Relaxed structures from a DFT study of interstitial Cr in GeAsSe (Pnna)

They can include metastable forms and reference structures, such as a clean host or a free molecule. Learned potentials proposed many of the starting structures, and made any amorphous part.

A periodic cell (As16CrGe16Se16, charge +6, atomic moments summing to 2.1 μB), relaxed in r2SCAN+rVV10 with forces of up to 0.11 eV/Å left:
49
Lattice="10.1717 0 0 0 10.1885 0 0 0 11.9088" pbc="T T T"
Se 7.312 1.375 1.13
Se 5.103 8.906 1.084
Cr 4.714 1.314 1.174
Se 0.578 8.536 1.265
As 2.936 5.793 1.45
As 8.155 5.874 1.438
As 9.836 4.093 1.49
Se 2.233 1.711 1.561
As 4.701 4.065 1.716
Ge 6.5 9.963 2.716
Ge 9.25 7.561 2.85
Ge 8.625 2.497 2.91
Ge 3.907 7.607 2.856
Ge 1.297 10.115 2.884
Ge 6.485 5.095 3.075
Ge 1.253 5.021 3.164
Ge 3.583 2.651 3.385
As 4.792 0.752 4.341
As 9.712 0.83 4.345
As 8.085 9.135 4.341
Se 5.545 6.805 4.39
As 2.962 9.233 4.45
Se 7.259 3.458 4.577
Se 0.33 6.616 4.625
Se 2.094 3.608 4.888
Se 2.796 6.556 6.888
Se 7.934 6.553 7.173
As 2.107 0.908 7.344
Se 4.924 3.412 7.396
As 0.317 9.34 7.405
As 5.952 9.897 7.356
Se 9.116 2.978 7.62
Ge 3.669 5.098 8.492
As 7.574 1.241 8.605
Ge 1.474 7.537 8.584
Ge 6.652 7.882 8.666
Ge 3.907 0.052 8.831
Ge 8.608 5.096 8.92
Ge 1.015 2.408 9.017
Ge 5.96 2.905 9.486
Ge 9.355 9.908 9.528
As 5.107 6.457 9.978
As 2.059 4.282 10.21
As 0.343 6.021 10.185
Se 3.088 8.445 10.21
Se 4.221 1.728 10.626
As 6.872 4.786 10.738
Se 7.946 8.441 10.653
Se 0.253 1.216 10.941

A periodic cell (As16CrGe16Se16, charge +3, atomic moments summing to 2.7 μB), relaxed in r2SCAN+rVV10 with forces of up to 0.11 eV/Å left:
49
Lattice="10.1717 0 0 0 10.1885 0 0 0 11.9088" pbc="T T T"
Cr 2.673 10.17 0.012
Se 4.87 8.992 1.122
Se 7.163 1.727 1.233
Se 0.645 8.817 1.326
As 8.188 5.969 1.387
As 9.87 4.189 1.53
As 2.931 5.937 1.54
Se 2.127 1.834 1.648
As 4.717 4.259 1.597
Ge 6.204 0.127 2.658
Ge 9.221 7.648 2.846
Ge 8.597 2.616 2.924
Ge 6.455 5.256 3.038
Ge 3.856 7.725 2.954
Ge 1.232 0.133 3.089
Ge 3.764 2.71 3.25
Ge 1.289 5.099 3.192
As 7.903 9.259 4.15
As 9.534 0.924 4.441
Se 5.577 6.964 4.414
As 4.787 0.905 4.529
Se 7.301 3.703 4.599
Se 0.351 6.757 4.601
As 2.962 9.38 4.567
Se 2.228 3.626 4.79
Se 2.948 6.53 7.131
As 2.121 0.795 7.28
Se 7.963 6.492 7.344
Se 4.843 3.396 7.387
As 0.332 9.239 7.386
Se 9.691 3.25 7.492
As 5.784 9.288 7.481
As 7.443 0.921 7.785
Ge 1.395 7.453 8.654
Ge 3.863 5.068 8.754
Ge 3.859 10.07 8.757
Ge 1.242 2.445 8.927
Ge 8.849 4.952 8.895
Ge 6.678 7.587 9.021
Ge 6.176 2.522 9.132
Ge 9.125 10.029 9.281
Se 3.06 8.343 10.23
As 2.168 4.231 10.347
As 0.423 5.948 10.324
As 5.433 5.994 10.424
Se 4.263 1.499 10.492
As 7.145 4.239 10.589
Se 8.114 8.471 10.715
Se 0.319 1.151 10.78

A periodic cell (As16CrGe16Se16, charge +2, net moment 4 μB), relaxed in HSE06:
49
Lattice="10.1717 0 0 0 10.1885 0 0 0 11.9088" pbc="T T T"
Cr 4.799 1.292 0.965
Se 7.359 1.305 1.311
Se 0.509 8.511 1.279
Se 5.268 8.829 1.291
Se 2.297 1.605 1.469
As 9.812 4.133 1.537
As 2.987 5.816 1.52
As 8.103 5.875 1.465
As 4.697 4.072 1.775
Ge 1.32 10.079 2.837
Ge 3.969 7.604 2.938
Ge 9.204 7.565 2.884
Ge 8.661 2.52 2.983
Ge 6.405 10.061 2.982
Ge 6.465 5.095 3.136
Ge 1.271 5.044 3.159
Ge 3.571 2.553 3.329
As 9.788 0.824 4.361
As 8.14 9.162 4.428
Se 5.557 6.784 4.498
As 2.92 9.206 4.474
As 4.692 0.762 4.584
Se 7.271 3.471 4.626
Se 0.372 6.653 4.609
Se 2.044 3.531 4.795
Se 4.759 3.592 7.202
Se 2.901 6.74 7.245
Se 9.705 3.493 7.305
Se 7.951 6.713 7.286
As 2.061 0.909 7.463
As 7.252 0.914 7.542
As 0.341 9.33 7.506
As 5.512 9.354 7.507
Ge 3.795 5.134 8.704
Ge 8.86 5.134 8.764
Ge 0.996 2.572 8.931
Ge 6.162 2.659 8.858
Ge 1.479 7.671 8.893
Ge 3.747 0.008 8.994
Ge 6.563 7.676 8.951
Ge 8.892 0.02 9.15
As 2.1 4.284 10.294
As 0.378 6.014 10.309
As 5.419 6.01 10.331
Se 4.457 1.834 10.354
As 7.166 4.301 10.364
Se 2.904 8.645 10.536
Se 9.821 1.599 10.623
Se 7.968 8.62 10.611

A periodic cell (As16CrGe16Se16, charge +1, net moment 5 μB), relaxed in HSE06:
49
Lattice="10.1717 0 0 0 10.1885 0 0 0 11.9088" pbc="T T T"
Cr 4.362 0.183 0.43
Se 0.427 8.534 1.328
Se 2.27 1.516 1.363
Se 7.172 1.508 1.365
Se 5.602 8.417 1.472
As 4.734 4.169 1.633
As 9.795 4.176 1.58
As 2.994 5.885 1.597
As 8.076 5.905 1.59
Ge 1.304 10.111 2.833
Ge 6.413 10.123 2.938
Ge 8.662 2.5 2.961
Ge 9.19 7.589 2.989
Ge 3.649 2.509 3.067
Ge 4.036 7.53 3.08
Ge 1.29 5.038 3.174
Ge 6.403 5.061 3.209
As 9.811 0.867 4.39
As 2.948 9.25 4.441
As 4.697 0.803 4.484
As 8.126 9.257 4.453
Se 2.151 3.425 4.65
Se 7.304 3.449 4.655
Se 0.411 6.641 4.653
Se 5.481 6.624 4.712
Se 4.737 3.617 7.235
Se 9.76 3.579 7.293
Se 2.901 6.788 7.283
Se 7.98 6.776 7.299
As 2.042 0.971 7.449
As 7.254 0.963 7.518
As 0.346 9.373 7.52
As 5.514 9.402 7.479
Ge 3.791 5.168 8.739
Ge 8.88 5.186 8.77
Ge 0.999 2.63 8.943
Ge 6.17 2.687 8.87
Ge 1.474 7.72 8.926
Ge 6.562 7.73 8.944
Ge 3.762 0.109 8.958
Ge 8.879 0.078 9.14
As 2.101 4.326 10.337
As 5.445 6.049 10.332
As 0.38 6.059 10.35
Se 4.494 1.861 10.4
As 7.191 4.338 10.366
Se 2.967 8.733 10.538
Se 9.777 1.677 10.612
Se 7.955 8.685 10.609

A periodic cell (As16CrGe16Se16, net moment 4 μB), relaxed in HSE06 with forces of up to 0.14 eV/Å left:
49
Lattice="10.1717 0 0 0 10.1885 0 0 0 11.9088" pbc="T T T"
Cr 4.688 1.419 0.93
Se 0.41 8.596 1.332
Se 7.277 1.363 1.426
Se 2.109 1.645 1.386
As 4.662 4.325 1.436
Se 5.363 8.726 1.377
As 8.137 5.892 1.51
As 2.904 5.993 1.48
As 9.806 4.113 1.609
Ge 1.298 10.17 2.852
Ge 8.623 2.522 3.05
Ge 6.346 5.113 3.02
Ge 3.965 7.623 2.963
Ge 9.204 7.566 2.959
Ge 3.812 2.469 3.084
Ge 1.348 5.027 3.139
Ge 6.335 10.079 3.078
As 9.756 0.83 4.426
Se 5.494 6.711 4.534
As 2.865 9.192 4.479
As 8.118 9.161 4.484
Se 2.334 3.521 4.643
Se 7.146 3.517 4.589
Se 0.405 6.593 4.626
As 4.649 0.678 4.742
Se 4.79 3.631 7.23
Se 9.742 3.527 7.279
Se 2.952 6.699 7.284
Se 7.947 6.697 7.321
As 2.05 0.9 7.427
As 5.546 9.329 7.409
As 7.262 0.905 7.497
As 0.358 9.294 7.499
Ge 3.837 5.119 8.796
Ge 8.867 5.121 8.785
Ge 0.998 2.563 8.912
Ge 6.176 2.626 8.861
Ge 1.503 7.646 8.905
Ge 3.771 10.162 8.909
Ge 6.532 7.668 9
Ge 8.884 10.18 9.123
Se 4.471 1.762 10.319
As 2.095 4.25 10.326
As 0.39 6.002 10.337
As 7.212 4.234 10.398
As 5.471 5.954 10.45
Se 2.944 8.647 10.512
Se 9.804 1.587 10.59
Se 8.017 8.607 10.633

A periodic cell (As16CrGe16Se16, charge -1, net moment 5 μB), relaxed in HSE06 with forces of up to 0.12 eV/Å left:
49
Lattice="10.1717 0 0 0 10.1885 0 0 0 11.9088" pbc="T T T"
Se 7.051 2.342 0.786
Cr 4.903 0.961 0.963
Se 0.309 8.549 1.421
Se 2.233 1.482 1.453
As 4.545 4.236 1.545
Se 5.505 8.638 1.463
As 8.131 5.794 1.591
As 9.79 4.023 1.717
As 2.833 5.977 1.656
Ge 8.338 2.274 2.793
Ge 1.224 10.099 2.944
Ge 6.552 0.081 3.034
Ge 4.009 7.63 3.027
Ge 3.682 2.498 3.102
Ge 6.314 5.013 3.069
Ge 9.094 7.525 3.073
Ge 1.247 5.003 3.265
As 9.636 0.798 4.423
Se 7.105 3.357 4.542
As 2.911 9.236 4.505
As 4.659 0.762 4.581
Se 5.466 6.603 4.601
Se 2.274 3.487 4.733
Se 0.352 6.611 4.724
As 8.059 9.094 4.651
Se 9.807 3.514 7.216
Se 4.808 3.579 7.237
Se 8.076 6.824 7.218
Se 2.968 6.739 7.259
As 2.106 0.888 7.426
As 7.274 0.926 7.526
As 0.39 9.313 7.485
As 5.549 9.359 7.471
Ge 3.855 5.131 8.728
Ge 8.905 5.151 8.666
Ge 1.055 2.574 8.875
Ge 6.18 2.626 8.922
Ge 1.529 7.67 8.906
Ge 6.634 7.68 8.908
Ge 3.783 0.005 8.978
Ge 8.931 0.026 9.116
As 2.142 4.27 10.29
As 0.413 5.995 10.275
As 5.511 6.018 10.318
Se 4.482 1.763 10.404
As 7.271 4.309 10.357
Se 2.948 8.654 10.55
Se 9.83 1.654 10.559
Se 8.001 8.647 10.6

A periodic cell (As16CrGe16Se16, charge -2, net moment 4 μB), relaxed in HSE06:
49
Lattice="10.1717 0 0 0 10.1885 0 0 0 11.9088" pbc="T T T"
Se 7.022 2.23 0.735
Cr 4.688 1.425 1.022
As 4.533 4.386 1.066
As 2.808 6.103 1.369
Se 0.252 8.615 1.401
As 8.271 5.703 1.474
Se 5.399 9.032 1.472
Se 2.152 1.551 1.637
As 9.769 3.811 1.776
Ge 6.247 5.014 2.704
Ge 8.09 2.087 2.898
Ge 3.958 7.699 2.859
Ge 9.135 7.436 3.009
Ge 1.204 10.068 3.01
Ge 1.39 4.954 3.06
Ge 4.029 2.372 3.266
Ge 6.398 0.083 3.35
Se 5.5 6.62 4.291
Se 6.827 3.456 4.409
As 9.569 0.703 4.474
Se 2.647 3.738 4.645
Se 0.472 6.521 4.583
As 8.063 8.942 4.628
As 2.816 9.037 4.554
As 4.521 0.554 4.957
Se 9.816 3.576 7.21
Se 8.068 6.87 7.239
As 2.09 0.908 7.411
Se 4.882 3.689 7.376
Se 3.115 6.706 7.416
As 5.577 9.352 7.411
As 7.275 0.937 7.521
As 0.417 9.283 7.479
Ge 8.883 5.202 8.67
Ge 3.809 -0.001 8.915
Ge 1.031 2.586 8.857
Ge 1.567 7.671 8.936
Ge 6.253 2.619 8.981
Ge 3.921 5.125 8.994
Ge 6.524 7.629 8.994
Ge 8.924 10.163 9.088
As 0.394 6.024 10.292
Se 4.457 1.784 10.372
As 2.063 4.243 10.357
As 7.392 4.247 10.428
Se 9.833 1.616 10.518
Se 8.056 8.623 10.607
Se 2.987 8.698 10.551
As 5.577 5.886 10.684

A periodic cell (As16CrGe16Se16, charge -3, net moment 3 μB), relaxed in HSE06:
49
Lattice="10.1717 0 0 0 10.1885 0 0 0 11.9088" pbc="T T T"
Se 6.901 2.305 0.682
As 4.534 4.365 1.045
Cr 4.68 1.37 1.077
As 8.246 5.814 1.427
As 2.837 6.141 1.364
Se 5.408 9 1.447
Se 0.22 8.703 1.454
As 9.819 3.966 1.631
Se 2.136 1.537 1.676
Ge 6.292 4.975 2.666
Ge 8.324 2.095 2.758
Ge 3.993 7.693 2.866
Ge 1.379 5.032 3.018
Ge 9.071 7.514 3.024
Ge 1.187 10.087 3.116
Ge 6.392 0.203 3.248
Ge 3.967 2.41 3.279
Se 6.993 3.426 4.316
Se 5.522 6.566 4.276
Se 2.554 3.78 4.639
Se 0.418 6.55 4.564
As 2.852 9.025 4.567
As 7.988 9.02 4.635
As 9.616 0.697 4.664
As 4.53 0.573 4.931
Se 9.817 3.578 7.227
Se 8.098 6.89 7.221
As 2.08 0.88 7.405
Se 4.896 3.664 7.411
As 0.422 9.247 7.447
As 5.57 9.348 7.392
As 7.268 0.931 7.52
Se 3.102 6.664 7.462
Ge 8.866 5.208 8.686
Ge 1.023 2.557 8.859
Ge 3.804 10.172 8.915
Ge 6.253 2.58 9.024
Ge 3.909 5.08 9.038
Ge 6.49 7.582 8.964
Ge 1.549 7.654 8.979
Ge 8.917 10.12 9.054
As 0.396 5.978 10.326
Se 4.459 1.741 10.406
As 2.054 4.188 10.392
Se 9.821 1.563 10.505
As 7.395 4.208 10.471
Se 8.037 8.589 10.576
Se 3.024 8.668 10.566
As 5.559 5.827 10.742

A periodic cell (As16CrGe16Se16, charge +4), relaxed in HSE06:
49
Lattice="10.1717 0 0 0 10.1885 0 0 0 11.9088" pbc="T T T"
Cr 3.834 0.02 0.174
Se 2.325 1.42 1.312
Se 7.178 1.591 1.315
Se 0.466 8.517 1.295
Se 5.291 8.718 1.28
As 9.788 4.166 1.549
As 8.077 5.896 1.504
As 4.708 4.184 1.583
As 2.957 5.881 1.557
Ge 6.361 0.042 2.867
Ge 9.187 7.558 2.924
Ge 1.255 10.066 2.865
Ge 8.623 2.539 2.955
Ge 3.72 2.542 3.102
Ge 6.403 5.076 3.126
Ge 3.912 7.558 3.063
Ge 1.259 5.036 3.151
As 8.05 9.227 4.338
As 9.729 0.853 4.355
As 4.702 0.815 4.509
Se 5.576 6.79 4.528
As 2.91 9.268 4.486
Se 2.074 3.332 4.572
Se 7.264 3.503 4.638
Se 0.389 6.642 4.629
Se 9.785 3.528 7.305
Se 7.989 6.688 7.269
Se 4.622 3.452 7.356
Se 2.985 6.804 7.351
As 5.578 9.336 7.444
As 7.318 0.903 7.522
As 2.067 0.951 7.468
As 0.313 9.387 7.5
Ge 6.309 2.712 8.793
Ge 3.792 5.126 8.82
Ge 8.882 5.125 8.772
Ge 1.294 7.567 8.761
Ge 3.817 0.025 8.894
Ge 6.62 7.67 8.928
Ge 0.999 2.589 8.982
Ge 8.898 0.037 9.198
As 2.101 4.278 10.392
As 7.182 4.311 10.424
As 0.379 6.01 10.398
As 5.463 6.041 10.352
Se 4.595 1.575 10.574
Se 7.996 8.599 10.62
Se 3.032 8.675 10.583
Se 9.798 1.634 10.66

A periodic cell (As16CrGe16Se16, charge +4, net moment 2 μB), relaxed in HSE06:
49
Lattice="10.1717 0 0 0 10.1885 0 0 0 11.9088" pbc="T T T"
Cr 4.648 0.124 0.155
Se 7.045 1.213 1.233
Se 2.551 1.256 1.168
Se 0.589 8.306 1.329
As 9.637 4.092 1.436
As 7.995 5.894 1.52
Se 5.389 8.32 1.506
As 4.682 4.165 1.581
As 2.863 5.769 1.74
Ge 1.341 10.039 2.723
Ge 8.48 2.436 2.823
Ge 3.719 2.408 2.993
Ge 9.203 7.471 2.958
Ge 6.376 9.941 2.977
Ge 1.088 4.781 3.159
Ge 6.34 5.061 3.168
Ge 3.877 7.448 3.213
As 9.777 0.853 4.183
As 8.185 9.168 4.412
As 4.698 0.739 4.508
Se 2.054 3.139 4.521
As 2.866 9.264 4.488
Se 7.176 3.349 4.551
Se 0.364 6.44 4.642
Se 5.475 6.616 4.724
Se 4.688 3.634 7.236
Se 9.784 3.671 7.329
Se 2.919 6.941 7.386
Se 8.077 6.909 7.361
As 5.569 9.47 7.38
As 1.957 0.998 7.46
As 7.307 1.044 7.493
As 0.264 9.396 7.639
Ge 3.797 5.213 8.743
Ge 3.8 0.171 8.821
Ge 6.213 2.773 8.811
Ge 8.904 5.269 8.819
Ge 6.538 7.809 8.917
Ge 0.993 2.684 8.984
Ge 1.421 7.758 9
Ge 8.8 0.18 9.238
Se 4.459 1.912 10.332
As 5.462 6.1 10.302
As 2.132 4.377 10.367
As 7.193 4.38 10.369
As 0.401 6.09 10.456
Se 3.311 8.729 10.489
Se 9.788 1.734 10.688
Se 7.651 8.92 10.711

A periodic cell (As16CrGe16Se16, charge -4), relaxed in HSE06 with forces of up to 0.10 eV/Å left:
49
Lattice="10.1717 0 0 0 10.1885 0 0 0 11.9088" pbc="T T T"
Se 6.986 2.396 0.646
As 4.65 4.246 1.08
Cr 4.714 1.783 1.167
Se 5.201 9.228 1.217
As 2.897 6.022 1.349
As 8.308 5.841 1.447
Se 0.298 8.653 1.421
Se 2.105 1.595 1.608
As 9.892 3.99 1.638
Ge 6.415 4.948 2.684
Ge 4.024 7.757 2.714
Ge 8.502 2.148 2.783
Ge 6.158 0.533 2.922
Ge 9.086 7.578 3.025
Ge 1.223 10.1 3.043
Ge 1.411 5.044 3.054
Ge 3.839 2.292 3.309
Se 5.594 6.677 4.135
Se 7.13 3.449 4.367
As 7.905 9.237 4.445
As 2.851 8.989 4.493
As 9.684 0.712 4.619
Se 0.435 6.577 4.566
Se 2.563 3.78 4.68
As 4.512 0.548 4.89
Se 8.205 7.079 7.034
Se 9.805 3.542 7.206
As 0.448 9.208 7.446
As 2.131 0.845 7.494
Se 4.912 3.607 7.537
Se 3.162 6.595 7.548
As 7.213 0.869 7.595
As 5.529 9.28 7.554
Ge 8.709 5.243 8.569
Ge 0.98 2.534 8.854
Ge 6.544 7.4 8.867
Ge 1.533 7.6 8.972
Ge 8.918 10.044 9.054
Ge 3.799 10.159 9.074
Ge 6.223 2.479 9.171
Ge 3.875 4.988 9.163
As 0.308 5.951 10.249
As 1.946 4.158 10.426
Se 9.832 1.476 10.517
Se 8.011 8.493 10.53
Se 4.41 1.732 10.607
As 7.397 4.086 10.611
Se 2.889 8.638 10.633
As 5.509 5.632 10.946

A periodic cell (As16CrGe16Se16, charge -4, net moment 4 μB), relaxed in HSE06 with forces of up to 0.13 eV/Å left:
49
Lattice="10.1717 0 0 0 10.1885 0 0 0 11.9088" pbc="T T T"
Se 6.839 2.226 0.659
Cr 4.568 1.319 1.023
As 4.526 4.383 1.022
As 2.835 6.191 1.324
As 9.762 4.138 1.396
As 8.156 5.961 1.405
Se 5.446 8.957 1.456
Se 0.175 8.723 1.574
Se 2.03 1.478 1.721
Ge 8.499 2.104 2.575
Ge 6.306 4.959 2.656
Ge 1.317 5.051 2.895
Ge 4.02 7.674 2.86
Ge 9.016 7.506 3.107
Ge 6.47 0.222 3.213
Ge 3.869 2.378 3.224
Ge 1.14 10.067 3.272
Se 7.13 3.39 4.207
Se 5.476 6.485 4.297
Se 2.457 3.778 4.554
Se 0.384 6.45 4.56
As 2.925 9.014 4.584
As 7.886 8.956 4.712
As 4.56 0.605 4.867
As 9.583 0.586 4.904
Se 8.206 6.908 7.221
As 0.452 9.344 7.218
Se 9.823 3.621 7.292
As 2.14 0.934 7.389
Se 4.976 3.769 7.439
As 5.589 9.353 7.407
As 7.239 0.974 7.514
Se 3.078 6.698 7.559
Ge 8.906 5.252 8.799
Ge 1.046 2.556 8.864
Ge 6.514 7.542 8.922
Ge 3.797 10.124 8.917
Ge 8.961 10.11 8.925
Ge 6.254 2.598 9.055
Ge 3.904 5.104 9.093
Ge 1.453 7.729 9.057
Se 4.417 1.736 10.365
As 2.082 4.138 10.427
Se 9.864 1.482 10.467
As 0.454 5.943 10.461
Se 8.081 8.607 10.488
As 7.404 4.18 10.551
Se 3.1 8.66 10.628
As 5.554 5.798 10.833

A periodic cell (As16CrGe16Se16, charge +6), relaxed in HSE06 with forces of up to 0.11 eV/Å left:
49
Lattice="10.1717 0 0 0 10.1885 0 0 0 11.9088" pbc="T T T"
Cr 3.805 10.184 0.213
Se 2.243 1.432 1.307
Se 0.507 8.42 1.298
Se 5.32 8.658 1.261
Se 7.151 1.579 1.355
As 9.787 4.11 1.502
As 8.07 5.836 1.475
As 2.957 5.811 1.575
As 4.729 4.093 1.667
Ge 1.239 10.036 2.84
Ge 9.157 7.497 2.901
Ge 6.373 10.138 2.86
Ge 8.672 2.502 2.969
Ge 3.949 7.535 3.029
Ge 3.649 2.438 3.1
Ge 1.218 4.973 3.133
Ge 6.445 5.045 3.144
As 8.041 9.144 4.35
As 9.735 0.785 4.365
As 4.675 0.723 4.484
Se 5.604 6.779 4.52
As 2.89 9.209 4.456
Se 2.019 3.283 4.577
Se 7.269 3.433 4.638
Se 0.367 6.586 4.605
Se 4.558 3.487 7.332
Se 9.822 3.625 7.296
Se 8.128 6.842 7.348
Se 2.97 6.866 7.307
As 7.295 0.913 7.47
As 2.125 1.019 7.514
As 5.532 9.347 7.463
As 0.32 9.518 7.522
Ge 6.34 2.809 8.637
Ge 1.226 7.58 8.657
Ge 3.796 5.208 8.791
Ge 8.901 5.167 8.818
Ge 3.824 0.056 8.977
Ge 1.009 2.646 8.981
Ge 6.645 7.75 8.959
Ge 8.842 0.156 9.212
As 5.489 6.057 10.325
As 7.169 4.291 10.393
As 2.127 4.356 10.383
As 0.402 6.072 10.402
Se 2.966 8.707 10.619
Se 4.7 1.502 10.686
Se 9.78 1.725 10.667
Se 8.009 8.71 10.659

A periodic cell (As16CrGe16Se16, charge +6, net moment 2 μB), relaxed in HSE06:
49
Lattice="10.1717 0 0 0 10.1885 0 0 0 11.9088" pbc="T T T"
Cr 4.797 0.101 0.059
Se 2.676 1.185 1.094
Se 7.036 1.282 1.23
Se 0.741 8.184 1.356
As 9.685 4.095 1.453
As 4.633 4.271 1.538
As 8.018 5.876 1.475
Se 5.38 8.329 1.542
As 2.817 5.866 1.984
Ge 1.448 10.013 2.686
Ge 8.518 2.443 2.813
Ge 3.741 2.444 2.911
Ge 9.224 7.438 2.932
Ge 6.409 9.97 2.962
Ge 6.361 5.063 3.129
Ge 1.025 4.77 3.272
Ge 3.94 7.534 3.358
As 9.842 0.83 4.106
As 8.231 9.161 4.356
As 4.766 0.843 4.473
Se 2.079 3.083 4.498
Se 7.17 3.335 4.52
As 2.916 9.368 4.551
Se 0.224 6.401 4.717
Se 5.597 6.631 4.743
Se 4.648 3.619 7.05
As 5.576 9.487 7.245
Se 9.767 3.743 7.297
As 1.742 0.765 7.387
As 7.34 1.051 7.402
Se 2.687 6.952 7.388
Se 8.353 7.165 7.61
As 0.049 9.194 8.133
Ge 3.904 5.276 8.511
Ge 3.759 0.139 8.681
Ge 6.185 2.8 8.656
Ge 0.875 2.525 8.867
Ge 8.999 5.258 8.941
Ge 6.46 7.917 8.941
Ge 1.495 7.646 9.327
Ge 8.53 0.315 9.422
As 2.226 4.22 10.022
Se 4.464 1.884 10.189
As 5.45 6.084 10.21
As 7.158 4.348 10.302
Se 3.455 8.705 10.429
Se 9.725 1.826 10.732
As 0.529 5.854 10.679
Se 7.199 9.161 10.868

A periodic cell (As16CrGe16Se16, charge +3, net moment 1 μB), relaxed in HSE06:
49
Lattice="10.1717 0 0 0 10.1885 0 0 0 11.9088" pbc="T T T"
Cr 3.808 0.014 0.197
Se 7.161 1.573 1.317
Se 0.477 8.56 1.287
Se 5.312 8.631 1.311
Se 2.29 1.529 1.367
As 8.087 5.91 1.504
As 4.725 4.196 1.606
As 9.782 4.162 1.551
As 2.953 5.873 1.568
Ge 8.606 2.535 2.95
Ge 9.204 7.578 2.91
Ge 1.261 10.114 2.861
Ge 6.35 10.187 2.852
Ge 3.718 2.557 3.116
Ge 6.416 5.107 3.14
Ge 3.916 7.557 3.062
Ge 1.256 5.03 3.158
As 8.059 9.23 4.33
As 9.724 0.866 4.359
As 4.706 0.807 4.5
As 2.907 9.277 4.478
Se 2.106 3.382 4.612
Se 7.262 3.509 4.636
Se 0.395 6.659 4.617
Se 5.547 6.774 4.566
Se 4.661 3.461 7.345
Se 9.783 3.522 7.295
Se 7.996 6.694 7.274
Se 2.933 6.758 7.332
As 5.595 9.345 7.431
As 2.045 0.926 7.453
As 7.306 0.925 7.539
As 0.33 9.343 7.529
Ge 3.796 5.118 8.799
Ge 8.883 5.117 8.764
Ge 3.817 0.024 8.866
Ge 6.238 2.647 8.885
Ge 1.381 7.614 8.87
Ge 6.604 7.664 8.924
Ge 1.01 2.586 8.964
Ge 8.898 0.032 9.187
As 5.475 6.011 10.346
As 2.096 4.285 10.377
As 7.202 4.288 10.412
As 0.362 6.004 10.391
Se 4.424 1.701 10.488
Se 3.21 8.52 10.461
Se 9.814 1.624 10.644
Se 7.959 8.623 10.616

A periodic cell (As16CrGe16Se16, charge +3, net moment 3 μB), relaxed in HSE06:
49
Lattice="10.1717 0 0 0 10.1885 0 0 0 11.9088" pbc="T T T"
Cr 3.756 10.174 0.246
Se 7.171 1.566 1.293
Se 0.489 8.584 1.269
Se 5.357 8.574 1.326
Se 2.227 1.611 1.406
As 8.096 5.907 1.514
As 4.728 4.191 1.613
As 9.788 4.159 1.553
As 2.955 5.868 1.586
Ge 6.358 10.18 2.829
Ge 8.6 2.531 2.943
Ge 9.22 7.589 2.895
Ge 1.253 10.142 2.857
Ge 3.701 2.57 3.127
Ge 6.413 5.111 3.145
Ge 3.93 7.556 3.067
Ge 1.255 5.028 3.172
As 8.058 9.224 4.318
As 9.709 0.866 4.362
As 4.709 0.801 4.474
As 2.906 9.287 4.462
Se 7.26 3.509 4.631
Se 0.395 6.672 4.615
Se 5.54 6.759 4.595
Se 2.123 3.413 4.655
Se 9.777 3.521 7.293
Se 2.913 6.734 7.31
Se 8.005 6.696 7.276
As 2.041 0.916 7.446
Se 4.66 3.453 7.358
As 5.61 9.354 7.418
As 0.33 9.332 7.526
As 7.309 0.938 7.556
Ge 3.825 0.022 8.846
Ge 3.792 5.123 8.797
Ge 8.881 5.113 8.768
Ge 6.223 2.63 8.924
Ge 1.392 7.615 8.877
Ge 6.609 7.67 8.919
Ge 1.015 2.587 8.955
Ge 8.908 0.031 9.191
As 5.481 6.01 10.339
As 2.096 4.283 10.374
As 7.204 4.285 10.418
As 0.362 6.004 10.388
Se 3.254 8.473 10.393
Se 4.38 1.724 10.452
Se 9.835 1.621 10.646
Se 7.953 8.631 10.62

A periodic cell (As16CrGe16Se16, charge +4, net moment 2 μB), relaxed in HSE06:
49
Lattice="10.1717 0 0 0 10.1885 0 0 0 11.9088" pbc="T T T"
Cr 4.769 1.325 1.111
Se 5.205 8.898 1.135
Se 7.337 1.354 1.222
Se 0.522 8.511 1.255
As 8.131 5.862 1.443
Se 2.254 1.654 1.468
As 9.824 4.106 1.534
As 2.955 5.789 1.46
As 4.689 4.055 1.754
Ge 3.946 7.611 2.84
Ge 6.479 9.996 2.823
Ge 1.304 10.09 2.821
Ge 9.23 7.545 2.866
Ge 8.633 2.512 2.968
Ge 6.485 5.082 3.097
Ge 1.264 5.046 3.164
Ge 3.526 2.614 3.339
As 9.761 0.813 4.339
As 4.727 0.75 4.39
Se 5.55 6.805 4.394
As 8.117 9.143 4.378
As 2.942 9.21 4.41
Se 7.23 3.452 4.607
Se 0.376 6.654 4.617
Se 2.05 3.57 4.843
Se 2.971 6.712 7.199
Se 7.894 6.691 7.229
Se 9.541 3.38 7.341
Se 4.743 3.445 7.357
As 2.122 0.941 7.484
As 0.404 9.35 7.461
As 5.53 9.439 7.531
As 7.296 0.925 7.859
Ge 3.792 5.13 8.724
Ge 8.822 5.16 8.738
Ge 1.53 7.655 8.818
Ge 0.985 2.579 8.924
Ge 6.568 7.69 8.919
Ge 3.76 0.033 9.07
Ge 6.158 2.693 9.083
Ge 9.075 10.091 9.249
As 0.364 6.049 10.248
As 2.064 4.302 10.28
As 5.392 6.073 10.34
As 7.172 4.415 10.45
Se 2.896 8.617 10.528
Se 4.421 1.819 10.565
Se 8.014 8.533 10.627
Se 9.847 1.598 10.655
